First-principles data

compound, case, method, cell length a [Å], c-axis length [Å], mass density [g/cm³], average nearest-neighbour interatomic distance [Å], shortest S–neighbor distance in the first coordination shell [Å], longest S–neighbour distance in the first coordination sphere [Å], measured
hexagonal GaS, +1.5% (0001) biaxial strain, PBE+D3(BJ), 3.644, 15.33, 3.834, 2.357, 2.357, 2.357, "unstrained GaS (2H hexagonal (beta), P63/mmc): a = 3.587, c = 15.504 Å (X-ray diffraction); unstrained GaS (P63/mmc): density = 3.86 g/cm³ (298 K)"